Calculations on a (110) slab of phoenicochroite (dilead chromate oxide) (nonmagnetic calculation) with r²SCAN+rVV10 yield a surface energy of 0.45 J/m².

With r²SCAN, we obtain for Cs3YF6 [Fm-3m] a density of 4.08 g/cm³, an energy above competing phases of 35 meV/atom and a cohesive energy of 4.68 eV/atom.

Calculations on Cs2GeCl6 [Fm-3m] with r²SCAN+rVV10 yield an energy of formation of -1.74 eV per atom. In the lab, it shows a formation enthalpy of -1451 kJ/mol (single crystal, 298 K).

Calculations on ThRu [Pm-3m] with r²SCAN+rVV10 yield a net moment of 0.00 μB per atom.

With r²SCAN+rVV10, we obtain for Sr2AlH4I3 [P21] an energy of formation of -1.00 eV per atom.

Calculations on GaN: GaN with 1 C and 3 F added, in charge state −1, structure e5f2c5 with our DFT code (PBEsol) yield an energy from the start of -0.03 eV.

With RPBE, we obtain for a (0001) slab of Ni3Ag2Ge [P-3] (remark: relaxed again to a volume 9% larger than its try's) an adsorption energy of O by RPBE of 0.71 eV, an adsorption energy of OOH by RPBE of 3.55 eV and an adsorption energy of O less that of OOH by RPBE of -2.85 eV.

Calculations on Be3Te2Se [Cmc21] with HSE06 yield a net moment of 0.00 μB per atom.

With r²SCAN, we obtain for monoclinic indium digermanate a net moment of 0.00 μB per atom.

With PBE, we obtain for V9Pt [P4/mmm] an energy of formation of -0.13 eV per atom.

Calculations on BAs, doped with 10^19.6 cm⁻³ Be, grown at 900 °C with anion share 0.35 and 10^0 bar of hydrogen with VASP (PBEsol with hybrid band edges) (remark: in holes, at the solubility limit) yield a log10 of the doping limit per cm³ of 19.22.

Calculations on NdNiSb [P4/nmm] (face: (0 0 1)) with a learned potential, on slabs that it relaxed and DFT didn't yield a mean surface energy of the equilibrium shape, from slabs that a learned potential relaxed and DFT didn't of 1.07 J/m², a share of the equilibrium shape on its main form of face, from slabs that a learned potential relaxed and DFT didn't of 36 %, a flatness of the equilibrium shape, from slabs that a learned potential relaxed and DFT didn't of 1.42, an elongation of the equilibrium shape, from slabs that a learned potential relaxed and DFT didn't of 1, a sphericity of the equilibrium shape, from slabs that a learned potential relaxed and DFT didn't of 0.89 and a share of the equilibrium shape on {001}, from slabs that a learned potential relaxed and DFT didn't of 36 %.

With r²SCAN, we obtain for Ti3Mo2Ga2C4 [R-3m] a calculated band gap of 0.00 eV.

Calculations on TiN: the TiN(001) surface with 2 O, 1 W and 3 H added, structure db5776 with our DFT code (PBEsol) yield an energy from the start of -9.24 eV.

With PBE, we obtain for Y3Si5 on silicon doped at 3 × 10²⁰ cm⁻³ with tin occupying 3/3 of the sites in plane 1 a work of separation of 2.56 J/m².

Calculations on Cu2BeSiS4 [Pnma] with r²SCAN+rVV10 yield a density of 3.60 g/cm³, an energy above competing phases of 46 meV/atom and a cohesive energy of 4.36 eV/atom.

Calculations on Si: silicon with 3 H added, structure 379716 with our DFT code (PBEsol) yield an energy from the start of -0.49 eV.

Calculations on beta-molybdenum monoboride [Cmcm] with r²SCAN yield a volume of 10.3 Å³ per atom. When MoB (I41/amd) is measured, the volume is 10.23 Å³/atom (diffraction).

With r²SCAN+rVV10, we obtain for KCuTe [P4/nmm] a net moment of 0.00 μB per atom.

Calculations on a (10-11) slab of ThRu3B2 [P6/mmm] with PBE yield a surface energy of 2.02 J/m².

Calculations on a (2-1-12) slab of Li2TiCl6 [P-31m] with r²SCAN+rVV10 yield a surface energy of 0.25 J/m².

Calculations on the hydrogen interstitial in Ta3Ge4Si2 [C222] with r²SCAN yield a binding energy of one added H atom of -0.96 eV, a volume that one added H atom takes up of 3.7 Å³ and a change of the cell's net moment with one H atom added of 0.00 μB.

With PBE, we obtain for a (110) slab of BaCu2 [Fd-3m] (another cut of the same face) (remark: perhaps lowered by a distortion) a surface energy of 0.34 J/m².

With r²SCAN, we obtain for ThMgAg2Pb2 [Pmn21] an energy of formation of -0.17 eV per atom.